DFT results

According to r2SCAN+rVV10, a neutral Sc vacancy (V_Sc) (10-fold site) in Sc2CoSi2 in C2/m, No. 12 (30 atoms per supercell) has a D(E) averaged from about 0.4 eV below to about 0.4 eV above EF of 0.625 states/eV per atom.
At the r2SCAN+rVV10 level, Cu incorporated on the Ni sublattice (Cu_Ni) in Ra2IrNiO6 in Fm-3m, No. 225 (1 of 4 replaced) (remark: doubtful: the cell's symmetry or starting geometry may have kept it from a lower structure) shows a theoretical gap between the highest occupied and lowest unoccupied levels of 0.000 eV.
At the DFT (r2SCAN) level, Ni incorporated on the Cu sublattice (Ni_Cu) in Ta4CuGa in I422, No. 97 (1 of 4 replaced) shows a D(E) averaged from about 0.4 eV below to about 0.4 eV above EF of 0.691 states/eV per atom.
At the OFR2 level, Ag2GeSTe2 in Cmc21, No. 36 (remark: doubtful: it includes the strain energy of another functional's geometry) shows a formation energy of -0.09 eV per atom.
At the WC level, Sn incorporated on the Si sublattice (Sn_Si) in SrTiSi2O7 in Cmcm, No. 63 (1 of 8 replaced) (remark: doubtful: it includes the strain energy of another functional's geometry) shows a substitution energy E_sub of 5.40 eV.
According to DFT (r2SCAN), I incorporated on the S sublattice (I_S) (site 1 of 2) in Sc8As3SeS4 in R-3m, No. 166 (1 of 8 replaced) has a D(E) averaged from about 0.4 eV below to about 0.4 eV above EF of 0.464 states/eV per atom.
At the DFT (r2SCAN) level, a (001)-oriented film of Mg2Pd4Sn3 (approximately 9 Å in thickness, {0001}-oriented with respect to the parent hexagonal axes) shows a D(E) averaged from about 0.2 eV below to about 0.2 eV above EF of 0.627 states/eV per atom.
At the rVV10 level, a 2D sheet of NaSnBr3 (sodium tin tribromide) in Cmc21, No. 36 (2 ML) shows a theoretical VBM–CBM gap of 2.27 eV.
At the hybrid DFT (HSE06) level, neutral antisite Ir on the Zn sublattice (Ir_Zn) in SrIrZnO5 in C2/c, No. 15 (32-atom supercell, referenced to the pure elements) (remark: doubtful: it includes the strain energy of another functional's geometry) shows a formation energy of 2.87 eV.
According to hybrid DFT (HSE06), SrBiO2Cl in P21/m, No. 11 has a theoretical minimum direct energy gap of 5.105 eV. In experiments on SrBiO2Cl (Cmcm), the band gap is 3.5 eV (powder).
At the LAK level, NaBGeO4 (100) in I-4, No. 82 (thickness t = 4.8 Å) shows an E_vac − E_VBM of 6.11 eV.
At the hybrid DFT (HSE06) level, a (110)-oriented film of MnPt2Al (thickness t ≈ 12 Å) (remark: not the ground state) shows a net magnetization of 1.14 μB/atom.
According to DFT (LDA), a neutral Sb vacancy (V_Sb) (site 1 of 3) in Sb3AsTe3 in C2/m, No. 12 (42 atoms per supercell) has a D(E) averaged from about 0.4 eV below to about 0.4 eV above EF of 0.245 states/eV per atom.
According to DFT (r2SCAN), Sc2Zn3Al (10-10) in P63/mmc, No. 194 (thickness t = 9.1 Å) has a ⟨dNN⟩ of 2.697 Å, a distance between the top and bottom atomic planes of the slab of 7.922 Å and a minimum nearest-neighbour distance of 2.464 Å.
At the rev-vdW-DF2 level, a 2D sheet of InGa2TeSe2 in Cm, No. 8 (1-layer-thick film) (remark: doubtful) shows an E_vac − E_VBM of 5.37 eV.
According to DFT (PBEsol), the (010) surface of Sc2Pt2Ga3Al in Cm (8.4 Å film) has a work function Φ of 4.45 eV.
At the DFT (PBEsol) level, Zr2PtGa2 in P4/mbm shows a D(E) averaged from about 0.4 eV below to about 0.4 eV above EF of 0.440 states/eV per atom.
According to DFT (PBEsol), TiPdZnAl (110) in F-43m, No. 216 (thickness t = 6.5 Å) has a D(E) averaged from about 0.2 eV below to about 0.2 eV above EF of 0.720 states/eV per atom.
At the r2SCAN+D3(BJ) level, a neutral Hf vacancy (V_Hf) (site 1 of 3) in Hf3S4Te2 in P3m1, No. 156 (36 atoms per supercell) (remark: doubtful: the cell, or its vacuum, may be too small for this result) shows a D(E) averaged from about 0.4 eV below to about 0.4 eV above EF of 0.154 states/eV per atom.
According to DFT (r2SCAN), a neutral Y vacancy in YCuIn5 in P4/mmm (28-atom cell, from the pure elements) (remark: doubtful) has a formation energy of 2.08 eV.
According to hybrid DFT (HSE06), Ag incorporated on the Mg sublattice (Ag_Mg) in MgCdZn2Se4 in I-42m, No. 121 (1 of 5 replaced) (remark: doubtful: a missing or small moment may come from starting with too little spin, or none) has a theoretical largest Eg near the Fermi energy of 1.993 eV and a theoretical gap between the highest occupied and lowest unoccupied levels of 0.000 eV.
According to r2SCAN+SOC, Cd4Zn3SeS6 in C2 (close pair) (remark: doubtful: it includes the strain energy of another functional's geometry) has a pair interaction energy (negative = attractive) of -0.013 eV.
According to BEEF-vdW, Ba2PdAu6Si in R-3m, No. 166 (remark: doubtful: it includes the strain energy of another functional's geometry) has a formation energy of -0.51 eV per atom.
According to rVV10, a 2D sheet of Sn2PtS5Se in Cm, No. 8 (2 ML) (remark: doubtful) has an electron affinity χ of 4.96 eV.